formula, symmetry, case, lab value, theory, remark, result
ordered In0.5Ga0.5Se, -, "isolated sheet, +3% biaxial strain in its plane", -, HSE06@PBE, -, calculated E_g (direct) 2.037 eV
PbZnS2, R3m, -, -, DFT-PBEsol, -, average electron effective mass 0.47 m_0
PbCl2 (plumbous chloride), P6_3mc, -, "PbCl2 (orthorhombic, Pnma): band gap = 4.86 eV (5 K, from n=1 and n=2 excitons, assumed hydrogenic, exciton series)", HSEsol, -, calculated E_g (direct) 4.035 eV
body-centered cubic titanium, -, -, -, MACE-MPA-0 (machine-learned potential), doubtful: the cell is unstable against strain in DFT, elastic stiffness coefficient c11 71.16 GPa; elastic stiffness coefficient c12 94.93 GPa; elastic stiffness coefficient c44 31.87 GPa
PbSiC2, P-4m2, -, -, DFT-PBE, without LO-TO splitting, maximum zone-center phonon frequency (no LO-TO splitting) 652 1/cm
VRh2Sn, I4/mmm, -0.5% biaxial strain in the (001) plane, -, DFT-PBEsol, -, magnetic moment 0.29 μB per atom
C (carbon), -, "isolated sheet, +1% uniaxial strain in its plane, at right angles to a shortest lattice vector, other dimensions held", -, DFT (LDA), -, ionization energy 4.54 eV
MgPbS2, Pmmn, -1% uniaxial strain along [100], -, MACE-MPA-0 (machine-learned potential), -, cell volume per atom 22.5 Å³ per atom
Hf3ZrCN3, Amm2, -, -, DFT-PBE, -, cell volume per atom 12.1 Å³ per atom
ordered In0.75Ga0.25Te, I422, +3% biaxial strain in the (110) plane, -, DFT-r2SCAN, -, lattice strain perpendicular to the (110) planes -1.718 %
hexagonal Ge2Sb2Te5, P-3m1, -0.8% biaxial strain in the (0001) plane, "unstrained Ge2Sb2Te5 (alloy, P-3m1): highest zone-centre phonon = 173.4 cm⁻¹ (Raman scattering at 633 nm)", rVV10, without LO-TO splitting, maximum zone-center phonon frequency (no LO-TO splitting) 161 1/cm
CuNi2AuSn2, P-3m1, -, -, DFT-PBE, -, E_f -0.06 eV per atom
LaLuO3 (lanthanum lutetium oxide), C2/m, -, -, MACE-MPA-0 (machine-learned potential), -, incompressibility 119 GPa
ordered Sc0.5Ga0.5N, Pmmn, -, -, GW (G₀W₀@PBE), -, calculated E_g (direct) 2.670 eV
MnGa4, Im-3m, -, -, DFT-PBEsol, -, E_f -0.20 eV per atom
GeSc2Te4, I-4m2, -, -, DFT-PBEsol, -, incompressibility 53 GPa